DFT results

1T-titanium diselenide (space group P-3m1, no. 164), at 6 GPa; LDA; mean atomic volume: 18.1 Å³ per atom; vs expt.: TiSe2 (P-3m1) at ambient pressure: volume 21.60 Å³/atom (diffraction)
orthorhombic sodium germanate (space group Cmc2_1, no. 36), +3% biaxial strain in the (001) plane, other dimensions held; WC; theoretical band gap E_g: 2.95 eV
Li3Ni3AgO8 (space group R-3m), at 15 GPa; GGA-PBEsol; ΔV/V: -11.38 %
tetragonal Pb2CGe (space group P-4m2, no. 115); r²SCAN; bulk modulus B_0: 58 GPa
tetragonal Cs2SnBrClI4 (space group I4mm, no. 107), +3% biaxial strain in the (001) plane; MS2; CBM effective mass: 0.40 m_0
orthorhombic SnTeO4 (space group Pnma, no. 62); r²SCAN+rVV10; CBM effective mass: 1.02 m_0
PtMn (space group P4/mmm); r²SCAN; net spin moment: 0.00 Bohr magnetons per atom
Al4P3Sb (space group Amm2); GFN1-xTB (tight binding); mean atomic volume: 22.1 Å³ per atom
trigonal WMoN2 (space group P3m1, no. 156); MACE-MPA-0 (machine-learned potential); lowest zone-center optical phonon frequency (negative if imaginary): 82.78 1/cm
MnNi (space group R-3m); WC (remark: not the ground state; doubtful); mean atomic volume: 10.3 Å³ per atom; vs expt.: MnNi (P4/mmm): volume 11.89 Å³/atom (diffraction)
monoclinic silver aluminum telluride (space group Pm, no. 6); PET-OMat-S (machine-learned potential); mean atomic volume: 28.5 Å³ per atom; vs expt.: AgAlTe2 (I-42d): volume 29.31 Å³/atom (diffraction)
molybdenum ditelluride, two-dimensional structure, +1.6% uniaxial strain in its plane, at right angles to a shortest lattice vector; r²SCAN; total energy per atom referenced to zero strain: 2.102 meV per atom; uniaxial stress (tension positive): 1.260 N/m
D022 niobium trialuminide; r²SCAN+rVV10; formation energy from the elements: -0.48 eV per atom
CrHf4NbN6 (space group P-3m1), +2.4% uniaxial strain along [0001], other dimensions held; r²SCAN+rVV10; density of states within about 0.4 eV of the Fermi energy: 0.302 states/eV per atom; spin polarisation of the electronic states near the Fermi level: -3.01 %; highest spin moment of any atom: 2.334 μ_B
tetragonal SrY2Ta2O9 (space group I4/mmm, no. 139), at 4 GPa; GGA-PBEsol; hole effective mass (harmonic mean over directions): 1.508 m_0
IrPtGeSi (space group Pmn21); SevenNet-0 (machine-learned potential); mean atomic volume: 15.6 Å³ per atom
orthorhombic lithium iron nitride (space group Ibam, no. 72), at 4 GPa; RPBE; net spin moment: 0.16 Bohr magnetons per atom
rhombohedral TiRuO3 (space group R3c, no. 161), -1% biaxial strain in the (0001) plane; r²SCAN; cell length a: 4.831 angstrom; c-axis lattice parameter: 15.13 angstrom; density: 6.413 g/cm3; average distance from each atom to its closest neighbor: 1.962 angstrom; min. O–1NN distance: 1.940 angstrom; distance from oxygen to the furthest atom in its first coordination sphere: 2.106 angstrom
L12 FePt3 (space group Pm-3m); GGA-PBE (remark: not the ground state); density: 17.84 g/cm3; average distance from each atom to its closest neighbor: 2.763 angstrom; cell length a: 3.908 angstrom; mean Pt-site bond distance (CN = 12): 2.763 angstrom; vs expt.: density 18.41 g/cm³ (isoferroplatinum, calculated from X-ray cell), a = 3.864 Å (diffraction)
PbZrO3 (space group P4mm), -2% biaxial strain in the (001) plane; GGA-PBEsol; lowest zone-center optical phonon frequency (negative if imaginary): -32.33 1/cm
trigonal SnSi2C3 (space group P3m1, no. 156); GGA-PBEsol; elastic stiffness c13: 65.89 GPa; elastic stiffness c33: 448.2 GPa; elastic stiffness c44: 113.0 GPa
monoclinic Na2MgGeO4 (space group C2/m, no. 12); PBE0@PBE; theoretical band gap E_g: 5.28 eV
trigonal TiNb2CN2 (space group P3m1, no. 156), -1.2% uniaxial strain along [11-20]; r²SCAN; mean atomic volume: 10.5 Å³ per atom
trigonal Ni2Ge3 (space group P-3m1, no. 164); r²SCAN (remark: doubtful: it relaxed to a cell whose proportions differ from the given one's by over 8%); mean atomic volume: 14.6 Å³ per atom